Computed values

WMo₂S₆ (tungsten molybdenum sulfide), free-standing 2D crystal / HSE06@PBE / calculated E_g^dir: 2.265 eV
La5YO9 [Cm], -3.6% biaxial strain in the (010) plane / PBEsol / calculated E_g^dir: 3.877 eV
GeO₈Si₃ [C2], (001) plane strained biaxially by +3% / PBE+D3(BJ) / calculated E_g^dir: 4.315 eV
CuAu-ordered GaInP₂ / PBE0 / calculated E_g^dir: 2.149 eV; vs experiment: Ga0.5In0.5P (alloy, F-43m): band gap 1.9 eV (298 K, direct, random alloy (disordered Ga/In))
P₂Te₃Y₄ [P4̄3m] / r²SCAN / calculated E_g^dir: 0.365 eV
Al₃GaN₄ (aluminum gallium nitride) [Pm3̄m] / PBE / calculated E_g^dir: 1.871 eV; vs experiment: Al0.75Ga0.25N (alloy, wurtzite, P63mc): band gap 5.25 eV (film, 300 K, deep-UV photoluminescence)
MgZnTi2O6 [R3] / mBJ / calculated E_g^dir: 3.933 eV
F₁₂LiNaSb₂ [R3̄m] / vdW-DF-cx / calculated E_g^dir: 4.819 eV
calcite-type indium borate, (0001) plane strained biaxially by -1% / HSE06@PBE / calculated E_g^dir: 5.256 eV
corundum-type gallium oxide, (112̄0)-plane biaxial strain: -1.5%, cell clamped out of plane / HSE06@PBE / calculated E_g^dir: 4.479 eV; vs experiment: unstrained Ga2O3 (α (corundum), R-3c): smallest direct gap 5.3 eV
CdPbSeTe [R3m], +3% [112̄0] uniaxial strain / HSE06 / calculated E_g^dir: 1.316 eV
aluminum nitride [F4̄3m], (111) plane strained biaxially by +2% / PBEsol / calculated E_g^dir: 3.632 eV; vs experiment: AlN (F-43m): smallest direct gap 5.93 eV (film, spectroscopic ellipsometry)
BiGe₂SbTe₅ [P3m1] / HSE03 / calculated E_g^dir: 0.722 eV
Rb2PdCl4 [P4/mmm], +1.6% biaxial strain in the (001) plane / PBE / calculated E_g^dir: 1.562 eV
ScInN₂ (scandium indium nitride) [P4/mmm] / GW (G0W0 from PBE) / calculated E_g^dir: 1.393 eV
As₄S₃Se₃, free-standing 2D crystal, under an in-plane biaxial strain of +1% / PBE+D3 / calculated E_g^dir: 1.038 eV
KLiNb₂O₆ (potassium lithium niobium oxide) [R3] / PBE / calculated E_g^dir: 4.022 eV
NaNO2 [Imm2], +1.6% uniaxial strain along [010] / GW (G0W0 from PBE) / calculated E_g^dir: 6.786 eV; vs experiment: unstrained NaNO2 (Imm2): optical gap 3.14 eV (293.15 K, optical absorption edge)
wurtzite AlAs [P63mc], on the lattice of GaAs / GLLB-SC / calculated E_g^dir: 3.158 eV; vs experiment: unstrained AlAs (F-43m): smallest direct gap 2.9 eV (300 K)
Al₃As₂Sb [Imm2], (001) plane strained biaxially by -2% / HSE06@PBE / calculated E_g^dir: 1.593 eV
CdZnTe₂ (cadmium zinc telluride) [P3m1] / PBEsol+D3 / calculated E_g^dir: 0.844 eV
magnesium orthosilicate [Fd3̄m] / mBJ / calculated E_g^dir: 6.942 eV; vs experiment: Mg2SiO4 (forsterite, Pnma): band gap 8.4 eV (single crystal)
InAlPAs [Cc] / PBEsol / calculated E_g^dir: 1.206 eV
SbScSeTe₂ [P2₁/m] / HSE06 / calculated E_g^dir: 1.560 eV